First-principles data

ordered Mg0.5Cd0.5Zn2Rh4Si (I4/mmm, tetragonal); DFT-LDA (remark: doubtful: it includes the strain energy of another functional's geometry); ΔH_f: -0.56 eV/atom
Pt5Al3 (Pbam); GGA-PBEsol; ΔH_f: -0.92 eV/atom [observed: formation enthalpy = -704 kJ/mol (quoted from the de Boer and Pretorius compilations)]
Hf5Zn3 (P4/mmm, tetragonal); HSE (remark: doubtful: it includes the strain energy of another functional's geometry); ΔH_f: -0.19 eV/atom
Ta3TiMn8Al4 (Pm-3m); rMS-RPBEl (remark: doubtful: it includes the strain energy of another functional's geometry); ΔH_f: -0.29 eV/atom
ordered Pb2SnSe2.5Te0.5 (P3m1, trigonal); DFT-LDA; ΔH_f: -0.52 eV/atom
TaTi4W5 (P4/mmm, tetragonal); r²SCAN; ΔH_f: 0.09 eV/atom
In2Al5P3As4 (R3m, rhombohedral); DFT-LDA (remark: doubtful: it includes the strain energy of another functional's geometry); ΔH_f: -0.42 eV/atom
InGa4As3Bi2 (R3m, rhombohedral); DFT-LDA (remark: doubtful: it includes the strain energy of another functional's geometry); ΔH_f: -0.10 eV/atom
ordered Cd0.2Mg0.8O (I4/mmm, tetragonal); SevenNet-0 (machine-learned potential); ΔH_f: -2.32 eV/atom
Cd2Be3Te5 (I-4m2); MS0 (remark: doubtful: it includes the strain energy of another functional's geometry); ΔH_f: -0.41 eV/atom
ordered PtS0.6Se1.2Te0.2 (P3m1, trigonal); rev-vdW-DF2; ΔH_f: -0.38 eV/atom
GeIrSi (Pnma, orthorhombic); PET-OMat-S (machine-learned potential); ΔH_f: -0.28 eV/atom
CaHOBr (P6_3mc, hexagonal); DFT-LDA (remark: doubtful: it includes the strain energy of another functional's geometry); ΔH_f: -2.29 eV/atom
La2FeTe (R-3m, rhombohedral); HSE; ΔH_f: -0.66 eV/atom
Ag2Cu7 (P-31m, trigonal); BLYP (remark: doubtful: it includes the strain energy of another functional's geometry); ΔH_f: 0.14 eV/atom
ZrCo2As2 (P-3m1, trigonal); GGA-PBEsol; ΔH_f: -0.61 eV/atom
Rh4Cu3Ag2 (Imm2, orthorhombic); GGA-PBEsol; ΔH_f: 0.19 eV/atom
Sc2ZnAl (P4/mmm); RPA@r2SCAN; ΔH_f: -0.42 eV/atom
Hg3TeSe2 (Cmc21); DFT-LDA (remark: doubtful: it includes the strain energy of another functional's geometry); ΔH_f: -0.13 eV/atom
Mg3HgS2Se2 (R3m); SevenNet-0 (machine-learned potential); ΔH_f: -1.00 eV/atom
LiTlGeF6 (F-43m, cubic); GGA-PBEsol; ΔH_f: -2.46 eV/atom
LaWO4 (Cmmm, orthorhombic); r²SCAN; ΔH_f: -2.73 eV/atom
CsSbH (C2/m, monoclinic); PET-MAD-S 1.6 (machine-learned potential); ΔH_f: -0.34 eV/atom
TiPt2SSe5 (P3m1, trigonal); HSE06+D3(BJ) (remark: doubtful: it includes the strain energy of another functional's geometry); ΔH_f: -0.71 eV/atom